r2SCAN+rVV10 gives the (110) facet of chalcopyrite BeSiAs2 a surface formation energy of 1.15 J m⁻².

r²SCAN gives Ag3Mo2O8 in R-3m a formation energy of -1.34 eV/atom.

r²SCAN gives Hf12Re5Os4Au5 in Cmmm a magnetization M of 0.00 μ_B/atom.

When SnS (Pnma) is measured, the volume is 24.54 Å³/atom (diffraction). HSE06+D3 gives SnS in R-3m a volume of 24.8 Å³ per atom.

r²SCAN gives Ti6TlB11 in R-3m a weighted surface energy γ̄ (Wulff shape) of 0.73 J m⁻², a Wulff area fraction of the main facet family of 85 %, a flatness of the Wulff construction of 11.64 and a degree of elongation of the equilibrium particle shape of 1.

r2SCAN+rVV10 gives Lu3MgAs3Te in P-3m1 a volume of 24.7 Å³ per atom.

r²SCAN gives NaCa14Ru(O2)16 in Imm2 a formation energy of -1.88 eV/atom.

Experiment gives Fe2N (phase not stated) a formation enthalpy of -3.762 kJ/mol (298 K). r²SCAN gives Fe2N in P-1 a formation energy of -0.02 eV/atom.

GGA-PBEsol predicts that Ba3NTe in Cmcm has a calculated band-gap energy of 0.00 eV.

r²SCAN gives CsSc8ThGe2N6 in Pmmn a volume of 17.2 Å³ per atom.

r²SCAN predicts that Cs2Mg2Mo3O12 in P213 has a bulk modulus B of 43 GPa.

r²SCAN predicts that CaTbTl2 in P4/mmm (remark: 4f moments left out) has a magnetization M of 0.00 μ_B/atom.